We ran r²SCAN+U on Al3O6V (P-1) and found that its average volume per atom is 8.9 Å³/atom. We ran r²SCAN+U on Vac_{Ti}^{0} in O7Si2Ti2 (C2/m) (Ti-rich) and found that its formation energy E_f is 4.25 eV. Experiment gives Ni2MnGa (Fm-3m) a formation enthalpy of -119 kJ/mol, or -0.309 eV per atom (give or take 0.04, by high-temperature direct reaction calorimetry). When Ni2MnGa (Fm-3m) is calculated with DFT (PBEsol), the E_f is -0.26 eV/atom. When Y2Te3 (yttrium(III) telluride) (C2/m) is calculated with r²SCAN+D4, the calculated energy band gap is 1.00 eV. We ran r²SCAN+rVV10 on ordered IrAs0.5P1.5 (P21) and found that its E_f is -0.76 eV/atom. When alpha-NaFeO2-type HfN2Sr is calculated with HSE06 hybrid DFT, the calculated energy band gap is 1.17 eV. We ran HSE06 hybrid DFT on Ag2CdO4Si (Pmn21) and found that its calculated smallest direct gap is 1.90 eV. When kyawthuite (bismuth antimonate) is calculated with HSE06 hybrid DFT, the calculated smallest direct gap is 4.54 eV and the calculated energy gap including spin-orbit interaction is 4.11 eV. We ran r2SCAN meta-GGA on cubic titanium trialuminide and found that its net spin moment is 0.00 μB per atom. When Ir2P3Pt4Rh2 (I41md) is calculated with r2SCAN meta-GGA, the density is 15.09 g/cm³, the energy above the convex hull of competing phases is 6 meV per atom, the cohesive energy is 5.78 eV/atom and the DOS(EF) is 0.42 per eV per atom. We ran r2SCAN meta-GGA on quaternary Heusler CoMnNiSn (F-43m) and found that its density is 8.79 g/cm³, its energy above the convex hull of competing phases is -25 meV per atom, its cohesive energy is 4.18 eV/atom and its DOS(EF) is 0.22 per eV per atom. When Zr3Te4 (P63/m) is calculated with r²SCAN+rVV10, the E_f is -1.08 eV/atom. We ran r2SCAN meta-GGA on Al7Cu3O12 (P-31m) and found that its density is 4.55 g/cm³, its energy above the convex hull of competing phases is 64 meV per atom and its cohesive energy is 5.91 eV/atom. When Cu2InGaSe4 (Pmn21) is calculated with r2SCAN meta-GGA, the E_f is -0.56 eV/atom. When PbMgMo3O12 (P21/c) is calculated with HSE06 hybrid DFT, the calculated energy band gap is 3.72 eV. We ran DFT-LDA on NZr3 (P6322) and found that its average volume per atom is 17.4 Å³/atom.